1. NbLaBa2O6 (C2/m, No. 12), biaxial ε_∥ = -3%, (001) plane: PBEsol atomic volume 15.4 A^3/atom [experiment: unstrained NbLaBa2O6 (C2/m): volume = 16.10 Å³/atom (diffraction)]